1. La6RuIr (R-3, No. 148): r²SCAN formation enthalpy -0.4 eV atom⁻¹
2. La5Co4 (C2/m, No. 12): r²SCAN formation enthalpy 0.1 eV atom⁻¹
3. CuGaSn (F-43m, No. 216): r²SCAN bulk modulus 81 GPa
4. Na2Ba4Mo2O11 (Amm2, No. 38): r²SCAN effective hole mass along the crystallographic c axis 3.6 mₑ, b-axis hole effective mass 4.3 mₑ, m_h* (∥ a) 15 mₑ
5. K2U(BO3)2 (R-3m, No. 166): r²SCAN+U average electron effective mass 2.40 mₑ
6. Ta6W5Ir (Immm, No. 71): r²SCAN (remark: metallic, and in good metals electrons carry most of the heat) K/μ 2.35, longitudinal wave velocity 4.79 km s⁻¹, sound velocity v_T (shear mode) 2.49 km s⁻¹, Debye velocity 2.79 km s⁻¹, Debye characteristic temperature 325 K, κ_ph,min 0.83 W/m-K
7. AgP3Se6 (C2, No. 5): r²SCAN+rVV10 mean Bader atomic volume of silver 19.7 Å3, mean Bader atomic volume of phosphorus 15.4 Å3, mean Bader atomic volume of selenium 28.8 Å3
8. As2Se3 (P2_1/m, No. 11): r²SCAN with spin–orbit coupling r2SCAN E_g w/ SOC 0.70 eV [experimental value: As2Se3 (P21/c): band gap = 1.99 eV (single crystal, 10 K, electroabsorption)]
9. Ta4Mo (I4/mmm, No. 139): r²SCAN average volume per atom 17 Å³ per atom
10. LaNiRhSbAs (P4/nmm, No. 129): r²SCAN number of 4d electrons per rhodium atom in filled states 8.5, band center ε_4d − E_F of occupied Rh states -2.70 eV, number of 5s electrons per antimony atom in filled states 1.5, band center ε_5s − E_F of occupied Sb states -10.34 eV, number of 5p electrons per antimony atom in filled states 3.4, band center ε_5p − E_F of occupied Sb states -3.88 eV
11. ScHfPt4Ga2 (P-6m2, No. 187): r²SCAN average volume per atom 17 Å³ per atom
12. Co2PaReO8 (Cmmm, No. 65): HSE06 computed minimum direct band gap 2.29 eV, computed fundamental gap including spin–orbit effects 2.13 eV
13. Tl2MnScO6 (P1): r²SCAN shifted to the HSE06 gap static index of refraction (electronic only) 2.39, ε_∞ 5.69, optical constant n at 589 nm 2.43, birefringence in the long-wavelength limit 0.195, birefringence Δn at 589 nm 0.296, energy at which direct absorption first reaches 1 per micrometre 1.65 eV
14. ScZr2N2 (Immm, No. 71): r²SCAN real dielectric function ε_1(633 nm) 1.8, imaginary part of the dielectric function at 633 nm 10
15. ordered In0.5Ga1.5O3 (P-1, No. 2): GW (G0W0@r²SCAN) computed minimum direct band gap 4.41 eV, Z factor at the valence band edge 0.77, QP weight at the CBM 0.84, computed fundamental gap including spin–orbit effects 4.37 eV, computed direct gap E_g,dir with spin-orbit coupling included 4.41 eV [experimental value: In0.5Ga1.5O3 (alloy): band gap = 4.55 eV (film); In0.5Ga1.5O3 (alloy, monoclinic beta-Ga2O3 type (dominant), C2/m): band gap = 4.55 eV (film)]
16. Y4PTe2Se (P2/m, No. 10): r²SCAN+rVV10 reflectance trough wavelength 420 nm, dip reflectivity R_dip 22 %